Computed values

ordered Hf0.5Zr0.5NbN2 in Pmm2, no. 25, ε_biax = +1% in the (001) plane; r2SCAN+rVV10; average DOS within approximately ±0.2 eV of the Fermi level: 0.418 states/eV per atom
ordered AlP0.375As0.625 in R3m, no. 160, ε_biax = +1% in the (0001) plane; PBEsol; a: 4.000 Å; unit cell dimension c: 77.20 Å; density: 3.182 g cm⁻³; average nearest-neighbor distance ⟨dNN⟩: 2.419 Å; shortest As–neighbor distance in the first coordination shell: 2.454 Å; maximum first-shell bond length around arsenic: 2.460 Å
ordered Co2Hf0.5Zr0.5Si2 in Cmmm, no. 65, under +4.5% shear between [001] and [100]; PBEsol; average nearest-neighbor distance ⟨dNN⟩: 2.333 Å; shortest Hf–neighbor distance in the first coordination shell: 2.861 Å; maximum first-shell bond length around hafnium: 3.071 Å
HfReV in Imma, no. 74; PET-MAD-S 1.6 (machine-learned potential); cell volume per atom: 16.5 Å^3/atom
ordered Cd0.4Zn0.6O in R3m, no. 160; LAK (remark: doubtful: it includes the strain energy of another functional's geometry); formation enthalpy: -1.55 eV/atom
InSe, sheet, +2% uniaxial strain along a shortest lattice vector; PBE; electron affinity: 3.99 eV
Ba2LiO4Sc in P4/mmm, no. 123; SevenNet-0 (machine-learned potential); lowest zone-center optical phonon frequency (negative if imaginary): 65.73 1/cm
ordered ZnSe0.5Te0.5 in P3m1, no. 156, under +3% shear between [11-20] and [1-100]; PBE; calculated direct band gap: 0.358 eV [lab value: unstrained ZnSe0.5Te0.5 (alloy, F-43m): band gap = 2.12 eV]
wurtzite zinc(II) sulfide; PBEsol+D3; Hill-averaged shear modulus GH: 30.87 GPa; E_Hill: 83.48 GPa; c11: 133.4 GPa; c12: 76.32 GPa; c13: 65.00 GPa [lab value: shear modulus = 33.3 GPa (single crystal), Young's modulus = 87.3 GPa (single crystal), C11 = 122 GPa (single crystal, ultrasonic), C12 = 59 GPa (single crystal, ultrasonic), C13 = 46 GPa (single crystal, ultrasonic)]
Ge4Ni2PdRu in Pm, no. 6; SCAN; formation enthalpy: -0.38 eV/atom
Ga3STe2 in P-3m1, no. 164; r²SCAN; formation enthalpy: -0.24 eV/atom
ordered Hg0.5Zn0.5S0.5Te0.5 in R3m, no. 160; LDA; cell volume per atom: 25.7 Å^3/atom
HfS2Se2W in Pm, no. 6, constrained to the WMoS2Se2 lattice; r2SCAN+D3(BJ); average nearest-neighbor distance ⟨dNN⟩: 2.456 Å; ⟨dNN⟩ (Hf site, 6-fold coordination): 2.541 Å
Co3Fe in Pm-3m, no. 221; rev-vdW-DF2; average DOS within approximately ±0.2 eV of the Fermi level: 1.131 states/eV per atom; average band velocity magnitude at EF: 3.108 10⁵ m/s; spin polarization near EF: -56.23 %; largest on-site spin moment: 2.526 μ_B
ordered BaTi0.5Zr0.5O3 in P4/mmm, no. 123, +2% strain along [100], no Poisson relaxation; rev-vdW-DF2; calculated direct band gap: 2.245 eV
CGeOSr in P3m1, no. 156; AM05; calculated VBM–CBM gap: 0.00 eV
Sc2SeTe2, nanosheet, -1.2% in-plane uniaxial strain perpendicular to the shortest lattice vector; MACE-MPA-0 (machine-learned potential); strain energy: 0.882 meV/atom; 2D uniaxial stress σ (positive in tension): -0.833 N/m
CoIr3Ni2Si3 in P3m1, no. 156; rSCAN; average DOS within approximately ±0.2 eV of the Fermi level: 0.482 states/eV per atom; spin polarization near EF: -21.25 %; largest on-site spin moment: 1.398 μ_B
cubic strontium molybdenum trioxide in Pm-3m, no. 221, at a pressure of 2 GPa; rev-vdW-DF2; average DOS within approximately ±0.2 eV of the Fermi level: 0.363 states/eV per atom
half-Heusler CuMgSb; PBE; average DOS within approximately ±0.2 eV of the Fermi level: 0.155 states/eV per atom; average band velocity magnitude at EF: 6.652 10⁵ m/s; Hill-averaged shear modulus GH: 36.07 GPa; E_Hill: 91.71 GPa; c11: 102.8 GPa; c12: 48.96 GPa
H6KLaMg in P3m1, no. 156; PBEsol; cell volume per atom: 11.3 Å^3/atom
InLiO in P4222, at 2 GPa; PBE; volumetric change: -3.878 %
MoNb3Ru5Ti in Pm, no. 6, +3% strain applied along the [100] axis; PBE; cell volume per atom: 15.7 Å^3/atom
CHf2N2Ti in Imm2, no. 44; PET-OMat-S (machine-learned potential); Hill-averaged shear modulus GH: 156.9 GPa; E_Hill: 388.0 GPa; ν_VRH: 0.236; vL (polycrystal): 6.469 km s⁻¹; transverse elastic wave velocity in the polycrystal: 3.800 km s⁻¹; θD from the mean sound velocity: 558.4 K
MgSiN2 (magnesium silicon nitride) in P3m1, no. 156; r²SCAN; c33: 336.5 GPa; c44: 65.01 GPa; ν_VRH: 0.266; vL (polycrystal): 9.606 km s⁻¹; transverse elastic wave velocity in the polycrystal: 5.428 km s⁻¹; θD from the mean sound velocity: 812.8 K [lab value: MgSiN2 (Pna21): Poisson's ratio = 0.237 (ceramic), longitudinal speed of sound = 10.33 km/s (polycrystal), transverse speed of sound = 5.99 km/s (polycrystal), Debye temperature = 900 K (polycrystal, from elastic constants)]
In6SSe5, nanosheet; PBE (remark: doubtful); directional harmonic mean hole mass ⟨1/mh*⟩⁻¹: 6.213 m_e
PbGe7 in P3m1; PBE; lowest zone-center optical phonon frequency (negative if imaginary): 30.67 1/cm
Al2As3Ga3N2 in Imm2, no. 44; PET-MAD-S 1.6 (machine-learned potential); cell volume per atom: 17.4 Å^3/atom
Co2SiO4 in Fd-3m, +2.4% biaxial strain in the (110) plane; PBEsol (remark: doubtful); strain energy: 10.97 meV/atom
ordered CaHf0.5Zr0.5O3 in P4/mmm, no. 123; PBE; me*: 0.53 m_e
ordered Ge0.25Si0.75O2 in C2, no. 5; PBE; calculated VBM–CBM gap: 4.83 eV
CuKO3Y in Imm2, no. 44; PET-OMAD-S (machine-learned potential); cell volume per atom: 13.1 Å^3/atom